Simulation summary

Compound  Symmetry  System  Functional  Result  measured
Rb3Pd2CuTe2  No. 8  no spin  r²SCAN  average volume per atom 30.6 Å³/atom  -
SrGaSi  No. 109  -  r²SCAN  density ρ 4.35 g/cm3; signed distance to the hull of all other phases (positive above) 53 meV atom⁻¹; atomisation energy per atom 3.60 eV atom⁻¹; density of states at the Fermi level 0.40 per eV per atom  -
YPtI  No. 166  -  r²SCAN+rVV10  averaged effective mass of the heavier carrier type (electron or hole) 1.76 m₀  -
ZrSnTe  No. 129  element: Te  a learned potential, harmonic, on a structure that the potential relaxed and DFT didn't  minimum optical mode frequency at Γ from a machine-learning force field (MLFF, imaginary modes negative) 83 cm⁻¹; ω_max(Γ) (MLIP, no LO-TO splitting) 222 cm⁻¹; lowest phonon frequency at cell-doubling wavevectors from a machine-learning potential (negative if imaginary) 47 cm⁻¹; imaginary soft-mode frequency from an ML potential (most negative value, 0 if none) 0 cm⁻¹; MLIP maximum phonon frequency 222 cm⁻¹; MLIP-predicted mean phonon wavenumber 140 cm⁻¹  -
TmTl3  No. 221  -  PBEsol, at 300 K with vibrations  mean atomic volume at T = 300 K from the PBEsol functional with lattice vibrations 25.60 Å³/atom  volume = 25.22 Å³/atom (diffraction)
FeB-type HfB  -  -  r²SCAN  spectral width of the hyperbolic region 0.00 eV; C* 1; CIE 1976 lightness (L*) 71; CIELAB a* 0.00; b* value 1; minimum plasma frequency over polarization directions 3.87 eV  -
RbSb2F11  No. 2  -  r²SCAN  ΔE_f -2.62 eV atom⁻¹  -
rhombohedral NaNbO3  No. 161  -  r²SCAN  electronic part of the relative permittivity (ε_el) 4.83  -